Crystal, Symmetry, Case, Theory, Remark, Result, lab value
ZrO2, P4_2/nmc, under uniaxial strain of +1% in the [100] direction, DFT-PBEsol, -, c-axis lattice parameter 5.172 Å; ρ 6.125 g/cm³; nearest-neighbor distance averaged over all atoms 2.076 Å; minimum first-shell coordination distance d_min of O 2.071 Å; largest O–ligand distance in the first coordination shell 2.086 Å; average Poisson strain -0.329 %, "unstrained ZrO2 (tetragonal, P42/nmc): a = 3.653, c = 5.293 Å (phase stable at 1170-2370 C), density = 6.1 g/cm³ (high-temperature form)"
SnSi4C5, I-4m2, +1.5% biaxial strain in the (100) plane, DFT-PBEsol, -, c-axis lattice parameter 22.89 Å; ρ 4.161 g/cm³; nearest-neighbor distance averaged over all atoms 1.934 Å; minimum first-shell coordination distance d_min of Sn 2.133 Å; largest Sn–ligand distance in the first coordination shell 2.140 Å; out-of-plane strain ε⊥ for the (100) orientation -0.484 %, -
YScGa2O6, P-3m1, (10-10) plane strained biaxially by -1.5%, DFT-r2SCAN, -, c-axis lattice parameter 11.52 Å; ρ 5.302 g/cm³; nearest-neighbor distance averaged over all atoms 1.968 Å; minimum first-shell coordination distance d_min of Ga 1.893 Å; largest Ga–ligand distance in the first coordination shell 1.978 Å; out-of-plane strain ε⊥ for the (10-10) orientation 1.573 %, -
Li6TeO6, R-3, -, DFT-PBE, doubtful, c-axis lattice parameter 13.66 Å; mean Te-site bond distance (CN = 6) 1.957 Å, "a = 7.92, c = 6.964 Å (diffraction)"
Ruddlesden-Popper Sr2SnO4, I4/mmm, (100) plane strained biaxially by -2.4%, DFT-PBEsol, -, c-axis lattice parameter 12.25 Å; ρ 5.935 g/cm³; nearest-neighbor distance averaged over all atoms 2.104 Å; minimum first-shell coordination distance d_min of Sr 2.316 Å; largest Sr–ligand distance in the first coordination shell 2.316 Å; out-of-plane strain ε⊥ for the (100) orientation 1.431 %, "unstrained Sr2SnO4 (K2MgF4 type, I4/mmm): a = 4.037, c = 12.53 Å"
MoP, P-6m2, under uniaxial strain of -3% in the [11-20] direction, DFT-PBEsol, -, c-axis lattice parameter 3.193 Å; ρ 7.575 g/cm³; nearest-neighbor distance averaged over all atoms 2.425 Å; minimum first-shell coordination distance d_min of P 2.425 Å; largest P–ligand distance in the first coordination shell 2.441 Å; average Poisson strain 0.752 %, "unstrained MoP (P-6m2): density = 7.34 g/cm³; unstrained MoP (WC type, P-6m2): a = 3.23, c = 3.2 Å"
wurtzite BN, -, (10-10) plane strained biaxially by -1%, DFT-PBEsol, -, c-axis lattice parameter 4.163 Å; ρ 3.564 g/cm³; nearest-neighbor distance averaged over all atoms 1.550 Å; minimum first-shell coordination distance d_min of N 1.550 Å; largest N–ligand distance in the first coordination shell 1.559 Å; out-of-plane strain ε⊥ for the (10-10) orientation 0.217 %, "unstrained BN (w-BN, P63mc): a = 2.55, c = 4.213 Å (298 K, X-ray structural analysis); unstrained BN (wurtzite, P63mc): density = 3.48 g/cm³ (300 K)"
MoB, I4_1/amd, under uniaxial strain of +1% in the [100] direction, DFT-PBEsol, -, c-axis lattice parameter 16.86 Å; ρ 8.670 g/cm³; nearest-neighbor distance averaged over all atoms 2.089 Å; minimum first-shell coordination distance d_min of B 1.860 Å; largest B–ligand distance in the first coordination shell 1.877 Å; average Poisson strain -0.259 %, "unstrained MoB (α, I41/amd): density = 8.65 g/cm³; unstrained MoB (α, MoB type, I41/amd): a = 3.11, c = 16.97 Å"
Fe6Ga2C, P4/mmm, -3.6% biaxial strain in the (100) plane, DFT-PBEsol, -, c-axis lattice parameter 6.744 Å; ρ 8.551 g/cm³; nearest-neighbor distance averaged over all atoms 2.115 Å; minimum first-shell coordination distance d_min of Ga 2.469 Å; largest Ga–ligand distance in the first coordination shell 2.655 Å; out-of-plane strain ε⊥ for the (100) orientation 2.845 %, -
FeNiTe2, P-3m1, (10-10) plane strained biaxially by -1.5%, DFT-PBEsol, -, c-axis lattice parameter 5.135 Å; ρ 9.134 g/cm³; nearest-neighbor distance averaged over all atoms 2.554 Å; minimum first-shell coordination distance d_min of Ni 2.567 Å; largest Ni–ligand distance in the first coordination shell 2.636 Å; out-of-plane strain ε⊥ for the (10-10) orientation 1.356 %, -
Hf3O, R-3c, -, DFT-PBE, doubtful, c-axis lattice parameter 15.40 Å, -
AuAg9In2, P4/mmm, -2.4% biaxial strain in the (100) plane, DFT-PBEsol, -, c-axis lattice parameter 11.87 Å; ρ 11.32 g/cm³; nearest-neighbor distance averaged over all atoms 2.817 Å; minimum first-shell coordination distance d_min of Au 2.792 Å; largest Au–ligand distance in the first coordination shell 2.941 Å; out-of-plane strain ε⊥ for the (100) orientation 3.221 %, -